DFT results

IrMn in P4/mmm, (001) in-plane biaxial strain of +1.5% by LDA → mean atomic volume 12.5 Å^3/atom [measured: unstrained IrMn (P4/mmm): volume 13.53 Å³/atom (diffraction)]
InCrO2 in C2/m, (010) in-plane biaxial strain of +1.5% by PET-OMat-S (machine-learned potential) → energy relative to the unstrained structure 5.447 meV/atom, average in-plane stress (tensile positive) 4.165 GPa
Mg2CdHgTe4 in I-4 by PET-OMat-S (machine-learned potential) (remark: without LO-TO splitting) → maximum zone-center phonon frequency (no LO-TO splitting) 245 1/cm
VNiBi in P63/mmc by HISS (remark: not the ground state) → net magnetic moment μ 1.01 μB per atom
CaLa2MnO6 in R-3 by B3LYP → net magnetic moment μ 0.30 μB per atom
Nb3Mo2Cu2 in R3m, at 3 gigapascals by PBEsol (remark: doubtful: the average over energy may be far from the value at the Fermi level itself, and can even change the other way) → near-Fermi-level density of states (DOS, window half-width ≈ 0.2 eV) 1.106 states/eV per atom
SrYAuSe3 in Cmcm by r2SCAN → calculated smallest valence-to-conduction band gap at the same k-point 1.570 eV
CaCuAuSn2 in P1 by HSE06 (remark: doubtful: it includes the strain energy of another functional's geometry) → formation energy from the elements -0.41 eV per atom
CrPt4 in I4/m by MACE-MPA-0 (machine-learned potential) (remark: not the ground state) → bulk modulus B 228 GPa
PbTeO3 in P21/c by HSE06 → calculated smallest valence-to-conduction band gap at the same k-point 3.897 eV
Cs2CaZn2S4 in C2/m by r2SCAN → Debye temperature from elastic constants 248.3 K
NbW3S7Te in P3m1 by HSE06+D3(BJ) (remark: doubtful: it includes the strain energy of another functional's geometry) → formation energy from the elements -0.90 eV per atom